compound & symmetry & system & functional & atomic volume [Å^3/atom] & observed \\
\hline
CsYO2 & P6_3/mmc, #194 & at 6 GPa & PBEsol & 16.9 & - \\
ScZnAlO4 & R3m, #160 & (0001) in-plane biaxial strain of +1% & PET-OMAD-S (machine-learned potential) & 10.9 & - \\
W2Mo2Ge3Si5 & Amm2, #38 & - & PBEsol & 13.9 & - \\
SC16 GaAs & - & - & r2SCAN & 21.1 & GaAs (F-43m): volume = 22.59 Å³/atom (diffraction) \\
TiSnS4 & P3m1 & - & SevenNet-0+D3(BJ) (machine-learned potential) & 20.5 & - \\
P4NI & P3m1, #156 & - & LDA & 18.8 & - \\
Y2Se2HI & Pmm2 & - & PBEsol & 23.3 & - \\
RbLaS2 & R-3m & - & PBE & 31.1 & volume = 30.54 Å³/atom (293 K, diffraction) \\